DFT results

We ran hybrid DFT (HSE06) on lithium hexafluorostannate (R3) (remark: doubtful) and found that its hole mass (harmonic mean over directions) is 5.637 m_e. We ran DFT-PBEsol on Rb₂CaMgBi₂ (P4̄m2) and found that its hole mass (harmonic mean over directions) is 0.683 m_e, its shear modulus (Hill average) is 10.49 GPa, its Young's modulus (Hill average) is 26.58 GPa, its elastic constant C11 is 39.58 GPa and its elastic constant C12 is 8.31 GPa. We ran N12-SX on sodium tantalate (Cmmm) and found that its calculated smallest direct gap is 4.657 eV and its hole mass (harmonic mean over directions) is 2.033 m_e. Measurements on NaTaO3 (perovskite, Pnma) find a band gap of 4.0 eV (powder, solid-state synthesis at 850 °C). We ran DFT-PBEsol on Ca₄TaNbO₉ (P3c1) and found that its volume is 13.3 Å³ per atom. We ran DFT (r2SCAN) on Ba2Cu6In (P-3m1) and found that its calculated band gap is 0.00 eV. When rhombohedral arsenic (-1% uniaxial deformation along [11̄00]) is calculated with PET-OMAD-S+D3(BJ) (machine-learned potential) (remark: doubtful: it relaxed to a cell whose proportions differ from the given one's by over 8%), the volume is 19.6 Å³ per atom. When unstrained As (R-3m) is measured, the volume is 21.52 Å³/atom (299 K, diffraction). We ran MEAM (force field) on L12 FePt₃ (Pm3̄m) (+0.8% equibiaxial strain in (001)) (remark: not the ground state) and found that its energy relative to the unstrained cell is 1.237 meV/atom and its mean in-plane stress, positive in tension is 1.701 GPa. When Sr2Mo2CP2 (C2/m) is calculated with rev-vdW-DF2, the density of states within about 0.2 eV of the Fermi level is 0.680 states/eV per atom. We ran DFT-PBEsol on U₂Co₃Al (P6₃/mmc) and found that its lowest optical phonon at the zone centre (negative if imaginary) is 19.11 cm⁻¹. When VCrMoMn (P4₂/mmc) is calculated with rVV10, the magnetic moment is 0.02 μB per atom. When barium ozonide (C2/c) is calculated with DFT (r2SCAN), the density of states within about 0.4 eV of the Fermi level is 0.615 states/eV per atom. When SrLaZn2Si2 (P-3m1) is calculated with SevenNet-l3i5 (machine-learned potential) (remark: without LO-TO splitting), the highest zone-center phonon is 264 cm⁻¹.